Computed values

crystal & space group & case & lab value & functional & result \\
\hline
Rh3Al5 & P4mm & - & - & r²SCAN & basal-plane ρ$_{e}$-ph at 300 K 10.16 μΩ cm; phonon-limited resistivity along the c axis at 300 K 24.52 μΩ cm; electron-phonon coupling parameter 0.349; conduction-electron mean free path at 300 K 9.553 nm \\
tetragonal BeLi$_{2}$Se$_{4}$Sn & #82 & - & - & r²SCAN & theoretical E$_{g}$ (direct) 2.322 eV \\
1T-platinum ditelluride & - & - & volume 24.43 Å³/atom (diffraction) & vdW-DF-C09 & cell volume per atom 25.0 Å3/atom \\
tetragonal RuSn$_{2}$ & #140 & +0.8% (100) biaxial strain & - & revTPSS & mean density of states in a window of roughly ±0.2 eV centred on E$_{F}$ 0.630 states/eV per atom \\
monoclinic ordered InAs$_{0.25}$P$_{0.75}$ & #8 & - & - & SevenNet-0 (machine-learned potential) & Hill shear modulus 25.63 GPa; VRH-averaged elastic modulus E 66.35 GPa; Poisson's ratio ν$_{H}$ in the Hill approximation 0.294; Vickers hardness H$_{V}$ from an empirical formula 3.870 GPa; longitudinal sound velocity v$_{l}$ (polycrystalline) 4.271 km s⁻¹; transverse sound velocity v$_{t}$ of the polycrystalline aggregate 2.305 km s⁻¹ \\
trigonal Ge$_{7}$SiSn$_{4}$ & #156 & - & - & GFN1-xTB (tight binding) & frequency of the lowest Γ-point optical mode (negative values denote imaginary frequencies) 17.56 cm-1 \\
RbAgCdTe2 & I-4m2 & - & - & GGA-PBEsol & electron band mass 0.13 m_0 \\
rhombohedral Ag$_{3}$AuSe$_{2}$ & #155 & -1% uniaxial strain parallel to [11$\bar{2}$0] & unstrained Ag3AuSe2 (I4132): volume 20.52 Å³/atom (diffraction) & r²SCAN & cell volume per atom 22.3 Å3/atom \\
triclinic C$_{2}$CoN$_{2}$S$_{2}$ & #2 & - & - & rVV10 & bulk modulus K 30 GPa \\
CdI2-type silicon disulfide & - & - & - & HSE06+D3 & theoretical E$_{g}$ (direct) 2.920 eV \\
triclinic Ag$_{2}$AlBSeTe$_{3}$ & #1 & - & - & GGA-PBEsol & ΔE$_{f}$ -0.10 eV atom⁻¹ \\
monoclinic C$_{4}$HfNb$_{2}$Ta & #10 & - & - & r²SCAN & density 10.72 g/cm3; mean distance to the closest neighbouring atom 2.247 Å; unit cell dimension a 5.525 Å; unit-cell edge length b 3.187 Å; unit-cell parameter c 5.531 Å; lattice angle β of the conventional cell 109.4 deg \\
Mg2Pd2Ga & Immm & - & - & HSE & theoretical band gap 0.00 eV \\
antifluorite distrontium silicide & - & +0.8% (001) biaxial strain & unstrained Sr2Si (Pnma): volume 33.35 Å³/atom (diffraction) & r²SCAN & cell volume per atom 37.5 Å3/atom \\
orthorhombic KNa$_{2}$P & #59 & -0.75% (001) biaxial strain & - & r²SCAN & frequency of the lowest Γ-point optical mode (negative values denote imaginary frequencies) 51.94 cm-1 \\
rhombohedral PtSr$_{2}$Zn & #160 & - & - & MACE-MPA-0 (machine-learned potential) & elastic stiffness constant C$_{44}$ 7.59 GPa; Poisson's ratio ν$_{H}$ in the Hill approximation 0.295; longitudinal sound velocity v$_{l}$ (polycrystalline) 2.639 km s⁻¹; transverse sound velocity v$_{t}$ of the polycrystalline aggregate 1.422 km s⁻¹; Debye temperature derived from elastic moduli 146.6 K \\